Calculated properties

PET-OMat-S (machine-learned potential) predicts that YPd2P2 (P4/nmm) has a lowest optical phonon frequency at Γ (imaginary shown as negative) of 56.45 cm^-1.
r2SCAN gives In3Ga4P3Sb4 (R3m) (+1.5% uniaxial strain along [0001]) a unit cell dimension a of 4.248 Å, a c of 74.85 Å, a theoretical density of 5.126 g cm⁻³, an average nearest-neighbour interatomic distance of 2.571 Å, a shortest center-to-vertex distance in the P coordination polyhedron of 2.383 Å and a distance from phosphorus to the furthest atom in its first coordination sphere of 2.595 Å.
HSE06+D3 predicts that C3H5NS2 (P-1) (at 4.5 GPa) has a unit cell dimension a of 5.053 Å, a b of 5.993 Å, a c of 7.148 Å, a theoretical density of 1.952 g cm⁻³, an average nearest-neighbour interatomic distance of 1.207 Å and a shortest center-to-vertex distance in the S coordination polyhedron of 1.659 Å. As measured, C3H5NS2 (P-1) has a = 5.484, b = 6.5, c = 7.676 Å (single crystal, 150 K, single-crystal diffraction, on the paper's own axes).
HSE06+D3(BJ) gives C2H2N6O4 (P21/c) (at 4 GPa) a calculated min. direct gap of 4.710 eV.
BEEF-vdW predicts that FeIr2Al4 (P4/mmm) has a DOS within ~0.4 eV of EF of 0.362 states/eV per atom and a ΔE relative to the I4/mmm configuration of -19.46 meV per atom.
M08-SO predicts that MgTiO3 (magnesium titanium trioxide) (R-3c) has an optical transition energy (median) of 11.40 eV.
PBEsol predicts that NaLiHfTeO6 (R3) has an effective mass of electrons of 0.60 mₑ.
PBEsol predicts that Sr2MnTaO6 (Fm-3m) (remark: doubtful) has a cell volume per atom of 11.8 Å³/atom.
r2SCAN gives Ca3V2O8 (C2/m) a hole effective mass (harmonic mean over directions) of 2.351 mₑ.
HSE06 predicts that Nb3W (Immm) has a DOS within ~0.2 eV of EF of 0.829 states/eV per atom, an average vF of 5.399 10⁵ m/s, a Voigt–Reuss–Hill shear modulus of 32.56 GPa, an isotropic Young's modulus in the Voigt–Reuss–Hill (VRH) scheme of 92.91 GPa, a polycrystalline Poisson's ratio ν (Hill average) of 0.427 and a longitudinal wave velocity of the polycrystalline aggregate of 4.782 km/s.
HSE06 gives SbP (antimony monophosphide) (C2/m) a calculated band gap of 0.00 eV.
r2SCAN gives VNi2Al (Fm-3m) a cell volume per atom of 11.9 Å³/atom.